compound & symmetry & system & method & result & lab value \\
\hline
B2 RhY & #221 & - & PET-OMat-S (machine-learned potential) & volume 20 A^3/atom & volume 19.77 Å³/atom (diffraction) \\
Al8Te2Se3S3 & Cm & - & PET-OMat-S+D3(BJ) (machine-learned potential) & G$_{H}$ 12.82 GPa; Young's modulus (Voigt–Reuss–Hill average) 33.20 GPa; ν (Hill average) 0.295 & - \\
hexagonal Y$_{3}$CF$_{5}$ & #189 & at 4 GPa & PBEsol & calculated electronic band gap 1.0 eV & - \\
D03 GaFe$_{3}$ & #225 & - & PET-OMat-S (machine-learned potential) & volume 12 A^3/atom & GaFe3 (Pm-3m): volume 12.45 Å³/atom (diffraction) \\
hexagonal InTe & #194 & - & PBE+D3(BJ) & K$_{0}$ 23 GPa & InTe (I4/mcm): bulk modulus 28.7 GPa (high-pressure diffraction) \\
rhombohedral InBAsSb & #160 & - & PBEsol & crystal density 6.458 g/cm³; average nearest-neighbor distance ⟨d$_{NN}$⟩ 2.293 Å; a 3.315 Å; c-axis lattice parameter 26.13 Å; average B-site bond length (4 nearest neighbors) 2.098 Å & - \\
YAlO3 & R32 & - & PBEsol & crystal density 4.811 g/cm³; average nearest-neighbor distance ⟨d$_{NN}$⟩ 1.993 Å; a 5.255 Å; c-axis lattice parameter 28.38 Å; average Y-site bond length (6 nearest neighbors) 2.245 Å & YAlO3 (Pnma): density 5.37 g/cm³ (298 K, Ce-activated) \\
tetragonal InSc$_{2}$N$_{3}$ & #139 & -2.25% uniaxial strain along [001], other dimensions held & PBE & average nearest-neighbor distance ⟨d$_{NN}$⟩ 2.210 Å; distance from scandium to the closest atom in its first coordination shell 2.176 Å; maximum first-shell bond length around scandium 2.289 Å & - \\